DFT results

When NiAs-type AsTi in P6₃/mmc is calculated with r2SCAN+rVV10, the elongation of the crystal's equilibrium form is 1.12, the Wulff shape flatness is 1, the relative area of the most exposed facet family in the Wulff construction is 29 %, the weighted surface energy of the Wulff shape is 1.60 J/m^2, the 5 nm particle formation energy is -0.854 eV atom⁻¹ and the equilibrium crystal shape (ECS) sphericity Ψ is 0.96.

We ran r2SCAN on Pd6CuGa2 in P42/mnm and found that its net magnetic moment μ is 0.0 Bohr magnetons per atom.

When As₁₂Be₈P₄Si₇W in P1 is calculated with r2SCAN (remark: the magnetic order is undecided), the net magnetic moment μ is 0.1 Bohr magnetons per atom.

When neutral V_Fe in Fe₇Mn in I4/mmm (Fe-rich) is calculated with r2SCAN, the defect formation energy is 1.7 eV.

Measurements on Ba3Ho4O9 (R3) find a volume of 16.86 Å³/atom (diffraction). We ran r2SCAN on Ba₃Ho₄O₉ in R32 and found that its atomic volume is 17 Å³ per atom.

When Mg3ZnTe4 in I-42m is calculated with HSE06, the theoretical bandgap is 3.0 eV.

We ran r2SCAN on B₄FeGd in Pbam and found that its site magnetic moment (max.) is 6.96 Bohr magnetons, its saturation magnetisation μ_0M_s is 1.09 T, its absolute spin polarisation at the Fermi level is 21 % and its energy of the lowest non-ferromagnetic order relative to the ferromagnetic state is -28 meV per magnetic atom.

We ran HSE06 on CaLaMgTaO6 in P21 and found that its theoretical direct gap Eg^dir is 6.06 eV and its theoretical E_gap with SO coupling is 5.98 eV.

We ran r2SCAN+rVV10 on Cd₅OS₄ in I4̄m2 and found that its ρ is 5.14 g/cc, its ΔE vs. competing phases is 52 meV/atom and its cohesive energy (E_coh) is 3.01 eV atom⁻¹.

When BGaMgO₄(210) surface in Pnma is calculated with r2SCAN+rVV10, the semilocal electron affinity χ = E_vac − EC is 2.56 eV and the semilocal ionisation potential IP = E_vac − EV is 6.69 eV.

When In₃MgPd₂ in Fd3̄m is calculated with r2SCAN, the bulk modulus B is 73 GPa.

We ran derived from HSE06, and from the study of self-trapping (r2SCAN+rVV10, with the carrier's self-interaction removed), with any spin-orbit correction on HO₇P₂Tl in P2₁/c and found that its theoretical band gap (including any spin-orbit correction) minus the self-trapped hole level depth is 1.35 eV.